| formula | space group | system | functional | remark | result | measured |
|---|---|---|---|---|---|---|
| Ir-Zn-Ga compound Ir2ZnGa | No. 123 | - | MACE-MPA-0 (machine-learned potential) | - | lowest optical phonon at the zone centre (negative if imaginary) 96.18 cm⁻¹ | - |
| Rb2NaInI4 | P2/m | -1.5% biaxial strain in the (100) plane | r2SCAN | - | lattice constant a 8.789 Å; lattice constant b 4.911 Å; lattice constant c 8.582 Å; density 3.861 g/cm³; mean distance to the nearest neighbour 3.439 Å; shortest distance from Rb to its first shell of neighbours 3.596 Å | - |
| ZrSi3C4 | R3m | - | MACE-MPA-0 (machine-learned potential) | - | volume 11.9 Å³ per atom | - |
| LaFCl2 | No. 194 | - | rVV10 | - | lowest optical phonon at the zone centre (negative if imaginary) 25.49 cm⁻¹ | - |
| potassium cadmium tin sulfide K2CdSnS4 | No. 121 | - | SCAN0 | - | computed smallest direct gap 4.244 eV | - |
| gold indium sulfide AuInS4 | No. 12 | - | PBEsol | - | density 6.084 g/cm³; mean distance to the nearest neighbour 2.353 Å; lattice constant a 11.46 Å; lattice constant b 3.690 Å; lattice constant c 6.649 Å; β of the conventional cell 121.3 ° | - |
| Cs2B2ZrO6 | No. 166 | - | MACE-MPA-0 (machine-learned potential) | - | volume 17.8 Å³ per atom | - |
| InAl2PAs2 | No. 71 | - | r²SCAN-L | - | density of states within about 0.2 eV of the Fermi level 0.351 states/eV per atom | - |
| Cr-Ni compound CrNi4 | No. 87 | in the WNi4 lattice | PBEsol | without LO-TO splitting | highest zone-center phonon frequency 246 cm⁻¹ | - |
| strontium magnesium aluminum germanide SrMgAl2Ge2 | No. 164 | - | SCAN | - | volume 21.5 Å³ per atom | - |
| La-Y-Ni compound LaY3Ni4 | No. 8 | - | MACE-MPA-0 (machine-learned potential) | - | bulk modulus 71 GPa | - |
| Pb3HgSeTe3 | No. 38 | - | r2SCAN | - | hole mass (harmonic mean over directions) 0.164 m_e | - |
| titanium(IV) oxide(B) | No. 12 | - | BEEF-vdW | - | volume 12.3 Å³ per atom | TiO2 (P42/mnm): volume 10.41 Å³/atom (diffraction) |
| Mg2TaN3 | C2/c | - | r²SCAN+SOC | doubtful: it includes the strain energy of another functional's geometry | formation energy -1.32 eV per atom | - |
| Ag2MnSbS4 | No. 121 | - | MACE-MPA-0 (machine-learned potential) | - | highest zone-centre vibration of the computed cell 254.5 cm⁻¹ | - |
| HfPtZnCu | I-4m2 | - | HSE06 | doubtful: it includes the strain energy of another functional's geometry | formation energy -0.53 eV per atom | - |